When AlB7N8 in Cm (+3% biaxial strain in the (001) plane) is calculated with CHGNet 0.3.0 (machine-learned potential), the V/N is 6.7 Å³ per atom.

We ran PBE+D3(BJ) on B1 SrSe and found that its calculated VBM–CBM gap is 2.51 eV. As measured, it has an optical gap of 3.73 eV (NaCl type, 300 K, absorption edge).

We ran HSE06@PBE on HfMoO₅ in No. 31 (under 2 GPa pressure) and found that its calculated VBM–CBM gap is 2.39 eV.

We ran MACE-MPA-0 (machine-learned potential) on VN in P63mc (remark: doubtful: it relaxed to a cell whose proportions differ from the given one's by over 8%) and found that its relative energy (rocksalt phase = 0) is 126.8 meV atom⁻¹.

We ran PBE+D3(BJ) on GaAlO3 in R3m and found that its frequency of the lowest Γ-point optical mode (negative values denote imaginary frequencies) is 105.7 1/cm, its average high-frequency dielectric constant is 3.798 and its n_avg (long-wavelength limit, mean over directions) is 1.949.

We ran PBE+D3(BJ) on ScB3N4 in Pmm2 and found that its V/N is 10.0 Å³ per atom.

We ran MACE-MPA-0+D3(BJ) (machine-learned potential) on In2GaAl3N6 in Cm and found that its V/N is 12.1 Å³ per atom.

We ran MACE-MPA-0 (machine-learned potential) on Na₄ZnPAs in No. 160 and found that its formation enthalpy is -0.40 eV per atom.

When TaZrSi₂ in No. 166 ((0001)-plane biaxial strain: -1%) is calculated with DFT-PBEsol, the density of states at the Fermi level is 0.647 states/eV per atom, the mean Fermi velocity ⟨vF⟩ is 5.096 10⁵ m/s, the E_strain is 1.092 meV atom⁻¹ and the average in-plane stress (σxx + σyy)/2 (tensile > 0) is -1.150 GPa.

When Ag₃Cu₃Sn₂ in No. 166 is calculated with DFT-r2SCAN, the N(E) within ~0.2 eV of EF is 0.229 states/eV per atom.

We ran DFT-PBEsol on NiAs-type NbS in P63/mmc (+1% biaxial strain in the (0001) plane) and found that its calculated VBM–CBM gap is 0.00 eV.

When Ba₂ZrTiO₆ in No. 225 (+1% strain applied along the [001] axis) is calculated with TPSS, the calculated direct gap Eg,dir is 2.411 eV.

We ran DFT (LDA) on B2 CoFe in No. 221 (remark: doubtful: it includes the strain energy of another functional's geometry) and found that its formation enthalpy is 0.06 eV per atom.

When C2Si in P3m1 (-1.2% biaxial strain in the (0001) plane) is calculated with HSE06@PBE, the calculated direct gap Eg,dir is 4.155 eV.

When Ag₂NiGeO₄ in No. 7 is calculated with DFT-r2SCAN, the magnetic moment is 0.25 μ_B/atom.

When BaHF in F-43m is calculated with SevenNet-l3i5 (machine-learned potential), the formation enthalpy is -2.20 eV per atom.

When HfZr2TiO8 in C222 (+2% biaxial strain in the (001) plane) is calculated with DFT-PBEsol (remark: doubtful), the orientationally averaged effective hole mass (harmonic average) is 3.417 m₀.

When YSc₂In₂N₅ in No. 44 is calculated with DFT-PBEsol (remark: without LO-TO splitting), the highest phonon wavenumber at q = 0 (without LO–TO splitting) is 594 1/cm.

We ran DFT-PBEsol on CsBaI₃ in No. 221 (using the CsPbI₃ cell parameters) and found that its mean nearest-neighbour (NN) spacing is 3.390 Å and its average of the 6 shortest interatomic distances from the Ba site is 3.130 Å.

When Nb₂VN₃ in No. 12 is calculated with DFT-PBE, the formation enthalpy is -1.05 eV per atom.

When SiCO4 in P21 is calculated with SevenNet-0 (machine-learned potential), the formation enthalpy is -1.84 eV per atom.

When Sr₂SnFeO₆ in No. 225 is calculated with DFT-r2SCAN, the formation enthalpy is -2.34 eV per atom.

We ran DFT-HSE06 on BaCaHfZrO₆ in No. 82 and found that its calculated VBM–CBM gap is 5.45 eV.

We ran DFT (LDA) on RuRhCo₂ in No. 156 ((0001)-plane biaxial strain: +0.75%) and found that its calculated VBM–CBM gap is 0.00 eV.

We ran DFT-r2SCAN on Cd3Hg3Zn2Se8 in Cmm2 (+1.6% biaxial strain in the (001) plane) and found that its V/N is 27.7 Å³ per atom.

When InGa₃Se₂S₂ in No. 156 ((0001)-plane biaxial strain: -1.5%) is calculated with optB88-vdW, the V/N is 25.0 Å³ per atom.

When 3C-SiC in No. 216 is calculated with Tersoff (force field), the V/N is 10.4 Å³ per atom. Experimentally, it has a volume of 10.35 Å³/atom (diffraction).

When RuCuAg in No. 107 ((110)-plane biaxial strain: +0.5%) is calculated with DFT-PBEsol, the V/N is 13.8 Å³ per atom.

We ran DFT-PBE on In₂GaNAs₂ in No. 156 and found that its V/N is 23.1 Å³ per atom.

When HfZrTi₂Si₄ in No. 6 is calculated with PET-OMAD-S (machine-learned potential) (remark: without LO-TO splitting), the highest phonon wavenumber at q = 0 (without LO–TO splitting) is 425 1/cm.

We ran DFT-PBE on Cd₂SnS₂Se in No. 156 and found that its calculated VBM–CBM gap is 0.00 eV.

We ran DFT-PBE on ordered Ge₀.₈₇₅Sn₀.₁₂₅ in No. 156 ((0001)-plane biaxial strain: -3%) and found that its perpendicular strain ε⊥ along the (0001) normal is 1.366 %.